Calculated properties

ThSnI6 (P-31c) | r²SCAN+rVV10 | maximum phonon frequency: 162 cm-1 | average phonon wavenumber: 71 cm-1 | Debye temperature ΘD based on the mean phonon frequency ⟨ω⟩: 137 K | largest gap in the phonon spectrum: 0 cm-1 | ZPVE: 13.3 meV per atom | cv at 298 K: 0.177 kJ/(kg K)
tetragonal BiCuOSe (P4/nmm) | r²SCAN | maximum phonon frequency: 495 cm-1 | maximum ωLO(Γ): 494 cm-1 | average phonon wavenumber: 165 cm-1 | Debye temperature ΘD based on the mean phonon frequency ⟨ω⟩: 316 K | largest gap in the phonon spectrum: 43 cm-1 | ZPVE: 30.6 meV per atom; vs experiment: Debye temperature = 243 K (polycrystal, from elastic constants, from ultrasonic speeds of sound)